Computed values

Measurements on IrO2 (P42/mnm) find a volume of 10.68 Å³/atom (diffraction). DFT (PBE) predicts that IrO2 in P42/mnm (remark: doubtful) has a volume of 11.0 Å³/atom.
PBE+D3(BJ) gives SbVSe4 in P2/m a volume of 22.5 Å³/atom.
PBE+D3(BJ) gives monoclinic HfSn4S10 in C2/m a volume of 22.4 Å³/atom.
SevenNet-0 (machine-learned potential) gives hexagonal TaNb2P3 in P-6m2 a volume of 16.1 Å³/atom.
As measured, LaGaO3 (R-3c) has a volume of 11.91 Å³/atom (diffraction). DFT (PBEsol) gives rhombohedral LaGaO3 in R-3c a volume of 11.7 Å³/atom.
PBE+D3(BJ) predicts that trigonal HfZr2Se6 in P-31m has a volume of 24.2 Å³/atom.
When Al2O3 (R-3c) is measured, the volume is 8.49 Å³/atom (298 K, diffraction). MACE-MPA-0+D3(BJ) (machine-learned potential) gives corundum (aluminum oxide) a volume of 8.6 Å³/atom.
In the lab, MgGeO3 (R-3) shows a volume of 9.67 Å³/atom (diffraction). rigid-ion Morse (force field) predicts that ilmenite-type magnesium metagermanate has a volume of 9.9 Å³/atom.
As measured, MgH2O2 (P-3m1) has a volume of 8.15 Å³/atom (diffraction). MACE-MPA-0+D3(BJ) (machine-learned potential) gives brucite MgH2O2 a volume of 8.0 Å³/atom.
DFT (PBE) predicts that Bi4PO4Cl in C2/m has a volume of 19.5 Å³/atom.
PET-OMat-S (machine-learned potential) gives CoNiCu in C2/m a volume of 11.1 Å³/atom.
PBE+D3(BJ) predicts that monoclinic W2SeTe3 in Pm has a volume of 23.8 Å³/atom.
DFT (PBE) gives AuCuSn2 in Imm2 a volume of 22.0 Å³/atom.
MACE-MPA-0 (machine-learned potential) gives orthorhombic BaSrCeSnO6 in Pmmm a volume of 15.9 Å³/atom.
PET-OMat-S+D3(BJ) (machine-learned potential) gives monoclinic HfGeSi4N8 in Pm a volume of 11.8 Å³/atom.
SevenNet-0+D3(BJ) (machine-learned potential) gives hexagonal Ga2SeS in P63mc a volume of 23.2 Å³/atom.
DFT (PBE) predicts that orthorhombic Ta4Cu3PtAl8 in Immm has a volume of 15.7 Å³/atom.
PET-MAD-S 1.6 (machine-learned potential) gives Co2HfSi2 in I4/mmm a volume of 13.1 Å³/atom.
PET-OMAD-S (machine-learned potential) gives orthorhombic W2MoO9 in Cmmm a volume of 15.0 Å³/atom.
DFT (PBEsol) gives tetragonal Sn2SeS in P4/mmm a volume of 24.9 Å³/atom.
PET-OMat-S (machine-learned potential) gives monoclinic TiVSiGe in Cm a volume of 14.8 Å³/atom.
DFT (PBE) gives tetragonal SrCaPb2Ti4O12 in I4/mmm a volume of 12.2 Å³/atom.
DFT (PBE) predicts that rhombohedral Ru4Cu3Ag in R-3m has a volume of 13.8 Å³/atom.
MACE-MPA-0 (machine-learned potential) predicts that rhombohedral Ge3Si3N8 in R-3m has a volume of 9.3 Å³/atom.